Computed values

compound	symmetry	case	method	result	experiment
Sc₄Hf₃S₁₂	#12	-	r²SCAN+rVV10	density 4.42 g/cm³; ΔE vs. competing phases 29 meV per atom; atomization energy per atom 5.88 eV atom⁻¹	-
gallium(III) chloride	#64	-	r²SCAN, averaged at 300 K, over all directions	avg. mh* 4.27 m_e	-
Rh₄Pd₂Be₅	#139	-	r²SCAN	volume 11.1 Å3/atom	-
copper selenophosphate	#121	-	HSEsol	volume 20.0 Å3/atom	Cu3PSe4 (Pmn21): volume 20.39 Å³/atom (diffraction)
Pd₁₃Te₃	#227	-	r²SCAN	total magnetic moment per atom 0.00 Bohr magnetons per atom	-
(1-11)-oriented ordered NiGe₀.₁₂₅Si₀.₈₇₅ surface	#2	NM calculation	r²SCAN	surface formation energy 1.72 J/m^2	-
SrLaCu₄	#191	-	r²SCAN	formation energy -0.11 eV atom⁻¹	-
AuInO₂	#63	-	r²SCAN	formation energy -1.16 eV atom⁻¹	-
CsBiO₂	#15	-	HSE06	formation energy -1.28 eV atom⁻¹	-
Zn₃FeTa₂N₆	#4	-	r²SCAN	total magnetic moment per atom 0.00 Bohr magnetons per atom	-
ZnSBr₂	#160	-	r²SCAN	calculated electronic band gap 2.85 eV	-
TaCo₃	#194	-	r²SCAN	volume 11.9 Å3/atom	TaCo3 (Pm-3m): volume 12.36 Å³/atom (diffraction)